Simulation summary

cubic IrCoAl<sub>2</sub> [No. 225], (110) surface plane, 16.5 Å thick film by DFT (LDA) -> electron work function 5.0 eV
Sn3Se2Te [P-3m1], As substituting for Te, 1 in 4 by PET-OMat-S (machine-learned potential) -> substitution energy E<sub>sub</sub> 0.6 eV
Ag2Al3 [C2/m], (001) surface, 15.0 Å film by RPBE (remark: doubtful: it includes the strain energy of another functional's geometry) -> surface energy γ 0.9 J/m2
Hg3BiSbS2Cl8 [Cm] by SevenNet-l3i5+D3(BJ) (machine-learned potential) -> ΔH<sub>f</sub> -0.8 eV per atom
monoclinic Li<sub>4</sub>InVO<sub>6</sub> [No. 8] by HSEsol -> computed band gap 4.0 eV
rutile TiO2 [P42/mnm], (100) surface, 9.3 Å film by Buckingham (force field) -> surface energy γ 2.1 J/m2; vs expt.: TiO2 (rutile, P42/mnm): mean surface energy = 2.2 J/m² (calorimetry)
monoclinic ordered AlP<sub>0.75</sub>Sb<sub>0.25</sub> [No. 8] by GFN1-xTB (tight binding) -> highest Gamma-point phonon wavenumber of the calculated cell 421.3 cm^-1
tetragonal Ti<sub>3</sub>CrN<sub>4</sub> [No. 123], B<sub>N</sub> (next to 6 Ti), sublattice concentration 1/16 by DFT-r2SCAN -> substitution energy E<sub>sub</sub> 2.7 eV
orthorhombic ordered Co<sub>2</sub>Si<sub>0.5</sub>Ge<sub>0.5</sub> [No. 26] by DFT-PBE -> density of states within about 0.4 eV of the Fermi energy 0.910 states/eV per atom, near-E<sub>F</sub> spin polarization -20.26 %, largest atomic spin magnetic moment 0.731 Bohr magnetons
Ti2NbN3 [I4/mmm], (001) surface, 6.4 Å film by DFT-r2SCAN -> surface energy γ 1.6 J/m2
In2AlP2As [P3m1], (11-20) surface, 4.2 Å film by HSE06@PBE -> computed band gap 2.6 eV
ScInN2 [R-3m], neutral In vacancy, 28-atom cell, from the pure elements by PET-OMat-S (machine-learned potential) -> E<sub>form</sub> 4.1 eV
hexagonal VNbC<sub>2</sub> [No. 187] by PET-OMat-S (machine-learned potential) -> Voigt–Reuss–Hill shear modulus 119.2 GPa, modulus of elasticity (Hill average) 314.8 GPa, elastic stiffness coefficient c<sub>11</sub> 469.0 GPa, elastic stiffness coefficient c<sub>12</sub> 197.0 GPa, elastic stiffness coefficient c<sub>13</sub> 156.5 GPa, elastic stiffness coefficient c<sub>33</sub> 690.8 GPa
cubic In<sub>3</sub>BN<sub>4</sub> [No. 215] by PET-MAD-S 1.6 (machine-learned potential) -> ΔH<sub>f</sub> -0.1 eV per atom
tetragonal ordered CdSe<sub>0.5</sub>Te<sub>0.5</sub> [No. 115] by DFT (LDA) -> unit-cell parameter a 4.385 Å, unit-cell parameter c 6.176 Å
PdSe2 [Pa-3], (010) surface, 6.4 Å film by DFT-PBE -> electron work function 5.0 eV; vs expt.: PdSe2 (puckered pentagonal layered, Pbca): work function = 4.88 eV (film, 20 layers, Kelvin probe force microscopy)
rhombohedral Si<sub>2</sub>CGe [No. 160], (11-20) surface plane, 5.0 Å thick film by DFT-r2SCAN -> electron work function 5.0 eV
MnReS4 [P-1] by PBE+D3(BJ) -> volume per atom 17 Å^3/atom
RuCuAl2 [P4/mmm], (110) surface, 10.7 Å film by DFT-PBE (remark: doubtful: it includes the strain energy of another functional's geometry) -> surface energy γ 1.6 J/m2
orthorhombic Si<sub>3</sub>Ge<sub>2</sub>C<sub>3</sub> [No. 42] by PET-OMAD-S (machine-learned potential) -> volume per atom 13 Å^3/atom
rhombohedral Co<sub>3</sub>PdSi<sub>4</sub> [No. 146] by DFT (LDA) (remark: doubtful: the average over energy may be far from the value at the Fermi level itself, and can even change the other way) -> density of states within about 0.4 eV of the Fermi energy 0.349 states/eV per atom
monoclinic Co<sub>2</sub>CuAu<sub>3</sub>In<sub>6</sub> [No. 10] by DFT (LDA) (remark: doubtful: it includes the strain energy of another functional's geometry) -> energy of mixing ΔE<sub>mix</sub> (reference states: CoAuIn<sub>2</sub> and CuAuIn<sub>2</sub>, both in space group Cmmm) -13.05 meV per atom
monoclinic WCrSi<sub>4</sub> [No. 12], (100) surface plane, 11.5 Å thick film by DFT-PBEsol (remark: doubtful) -> electron work function 4.4 eV
hexagonal NbTiS<sub>4</sub> [No. 187], v<sub>Ti</sub><sup>×</sup>, relative to the pure elements, supercell of 24 atoms by DFT (LDA) (remark: doubtful: it includes the strain energy of another functional's geometry) -> E<sub>form</sub> 5.7 eV
rhombohedral ordered Ga<sub>0.5</sub>Al<sub>0.5</sub>Sb [No. 160] by DFT-PBEsol -> computed direct gap E<sub>g</sub>,dir 0.340 eV
trigonal Ga<sub>5</sub>AlN<sub>4</sub>As<sub>2</sub> [No. 156], v<sub>As</sub><sup>×</sup> (next to 3 Al and 1 Ga), 36-atom host supercell by DFT-r2SCAN (remark: doubtful) -> total magnetic moment per cell 0.125 Bohr magnetons, largest atomic spin magnetic moment 0.022 Bohr magnetons
B2 FeRh [No. 221], (110) surface plane, 6.3 Å thick film by DFT-PBEsol -> surface energy γ 2.2 J/m2
monoclinic YNbO<sub>4</sub> [No. 13], Y<sub>i</sub><sup>×</sup>, relative to the pure elements, supercell of 24 atoms by DFT-PBEsol -> E<sub>form</sub> 2.7 eV
trigonal TaW<sub>2</sub>Mo<sub>2</sub>N<sub>5</sub> [No. 156], O<sub>N</sub> (next to 3 Mo and 3 W), sublattice concentration 1/20 by r2SCAN+D3(BJ)-ATM -> density of states within about 0.4 eV of the Fermi energy 0.422 states/eV per atom
monoclinic ordered Hg<sub>0.5</sub>Zn<sub>0.5</sub>S [No. 8], Se<sub>S</sub> (site 3 of 6), sublattice concentration 1/18 by DFT-r2SCAN -> unit-cell parameter a 14.83 Å, b-axis length 3.979 Å, unit-cell parameter c 9.633 Å, ⟨d⟩ from the doped site to its 4 NNs 2.533 Å, relative change in mean atomic volume 0.814 %
SnSb<sub>2</sub>Te<sub>4</sub>, In<sub>Sn</sub> in a sheet, sublattice concentration 1/4 by DFT (LDA) -> electron work function 4.9 eV
monoclinic Nb<sub>6</sub>AsP<sub>5</sub> [No. 5], Ti<sub>Nb</sub> (site 4 of 4), sublattice concentration 1/30 by DFT-r2SCAN -> substitution energy E<sub>sub</sub> -0.2 eV